{"formula": "AuCuSn2", "sg": "P-3m1", "xc": "DFT-PBEsol", "volume [Å³/atom]": 20}
{"formula": "scandium gallium nitride (ScGaN2)", "sg": "#12", "case": "+2% (001) biaxial strain", "xc": "PET-MAD-S 1.6 (machine-learned potential)", "volume [Å³/atom]": 11}
{"formula": "indium gallium aluminum phosphide (InGaAlP3)", "sg": "#8", "case": "-0.75% (100) biaxial strain", "xc": "GFN1-xTB (tight binding)", "volume [Å³/atom]": 23}
{"formula": "Cu3AsS4", "sg": "#31", "experiment": "volume 18.27 Å³/atom (diffraction)", "xc": "DFT-PBEsol", "volume [Å³/atom]": 18}
{"formula": "ruthenium cobalt silicide (RuCoSi2)", "sg": "#4", "xc": "DFT-PBEsol", "volume [Å³/atom]": 12}
{"formula": "tantalum oxide (Ta2O5)", "sg": "#139", "experiment": "Ta2O5 (Pmmm): volume 12.73 Å³/atom (diffraction)", "xc": "DFT-PBE", "volume [Å³/atom]": 19}
{"formula": "CrFeTeO6", "sg": "#102", "xc": "PBE+U", "volume [Å³/atom]": 11}
{"formula": "BC8 Si", "experiment": "volume 18.26 Å³/atom (diffraction)", "xc": "SCC-DFTB (tight binding)", "volume [Å³/atom]": 19}
{"formula": "NaSbBr2Cl2", "sg": "#6", "case": "+2% (100) biaxial strain", "xc": "PET-MAD-S 1.6+D3(BJ) (machine-learned potential)", "volume [Å³/atom]": 30}
{"formula": "intermetallic NbAl2", "sg": "#139", "case": "under 9 GPa", "xc": "DFT-PBE", "volume [Å³/atom]": 15}
{"formula": "barium strontium mercury arsenide (BaSrHgAs2)", "sg": "#156", "case": "uniaxially strained by +1.5% along [1-100]", "xc": "PET-MAD-S 1.6 (machine-learned potential)", "volume [Å³/atom]": 31}
{"formula": "hafnium zirconium oxide (HfZrO4)", "sg": "#50", "xc": "MACE-MPA-0 (machine-learned potential)", "volume [Å³/atom]": 12}
{"formula": "anatase TiO2", "sg": "#141", "case": "-1.5% (001) biaxial strain", "experiment": "unstrained TiO2 (I41/amd): volume 11.36 Å³/atom (diffraction)", "xc": "rigid-ion Morse (force field)", "volume [Å³/atom]": 11}
{"formula": "TaW", "sg": "I41/amd", "xc": "EAM (force field)", "volume [Å³/atom]": 17}
{"formula": "Ba2Bi2O2Se3", "sg": "#12", "case": "uniaxially strained by -1.5% along [010]", "experiment": "unstrained Ba2Bi2O2Se3 (P21/c): volume 26.45 Å³/atom (295 K, diffraction)", "xc": "DFT-PBEsol", "volume [Å³/atom]": 26}
{"formula": "B3 HfN", "case": "+1% (110) biaxial strain", "experiment": "unstrained HfN (Fm-3m): volume 11.53 Å³/atom (diffraction)", "xc": "PET-MAD-S 1.6 (machine-learned potential)", "volume [Å³/atom]": 15}
{"formula": "barium niobium tin oxide (Ba2NbSnO6)", "sg": "#123", "case": "-1.5% (001) biaxial strain", "xc": "DFT-PBEsol", "volume [Å³/atom]": 14}
{"formula": "barium tin sulfide (Ba3SnS5)", "sg": "#140", "case": "+3% (001) biaxial strain", "xc": "DFT-PBEsol", "volume [Å³/atom]": 29}
{"formula": "tetragonal CaTiO3 perovskite", "experiment": "volume 11.76 Å³/atom (298 K, diffraction)", "xc": "PET-OMAD-S (machine-learned potential)", "volume [Å³/atom]": 11}
{"formula": "cubic perovskite PbTiO3", "case": "under 6 GPa", "experiment": "PbTiO3 (P4mm) at ambient pressure: volume 12.68 Å³/atom (298 K, diffraction)", "xc": "PW91", "volume [Å³/atom]": 12}
{"formula": "aluminum telluride (Al4Te3)", "sg": "#166", "xc": "PET-OMat-S (machine-learned potential)", "volume [Å³/atom]": 25}
{"formula": "gallium aluminum sulfide (GaAlS3)", "sg": "#9", "xc": "DFT-r2SCAN", "volume [Å³/atom]": 22}
{"formula": "Ba2SbF", "sg": "#123", "xc": "SevenNet-0 (machine-learned potential)", "volume [Å³/atom]": 36}
{"formula": "PbGa", "sg": "I-4m2", "xc": "PET-MAD-S 1.6 (machine-learned potential)", "volume [Å³/atom]": 26}
{"formula": "Pb2CdSeTe2", "sg": "#164", "xc": "PET-OMat-S (machine-learned potential)", "volume [Å³/atom]": 31}
{"formula": "WMoTe4", "sg": "Pmn21", "xc": "PBE+D3(BJ)", "volume [Å³/atom]": 24}
{"formula": "hafnium titanium osmium arsenide (HfTiOs2As2)", "sg": "#38", "xc": "DFT (LDA)", "volume [Å³/atom]": 15}
{"formula": "GeSi4C5", "sg": "#160", "xc": "GFN1-xTB (tight binding)", "volume [Å³/atom]": 11}
{"formula": "3C-SiC", "case": "uniaxially strained by -1% along [001]", "experiment": "unstrained SiC (F-43m): volume 10.35 Å³/atom (diffraction)", "xc": "vdW-DF-cx", "volume [Å³/atom]": 11}
{"formula": "ilmenite-type ZnSiO3", "sg": "R-3", "experiment": "ZnSiO3 (C2/c): volume 11.05 Å³/atom (diffraction)", "xc": "rigid-ion Morse (force field)", "volume [Å³/atom]": 9}
{"formula": "intermetallic Co6AgNi", "sg": "#187", "xc": "DFT-PBEsol", "volume [Å³/atom]": 11}
{"formula": "GeSi11", "sg": "#25", "xc": "DFT-r2SCAN", "volume [Å³/atom]": 20}